1. GdYO2Se (P3m1): DFT (r2SCAN) bulk modulus B_0 115 GPa
2. AsCu3 (No. 220): DFT (r2SCAN) bulk modulus B_0 113 GPa
3. CrO4V (No. 65): DFT (r2SCAN) bulk modulus B_0 250 GPa [observed: CrO4V (orthorhombic CrO4V-type (phase III), Cmcm): bulk modulus 63 GPa (300 K, high-pressure powder XRD)]
4. BaCu2O4 (No. 62): r²SCAN+U bulk modulus B_0 59 GPa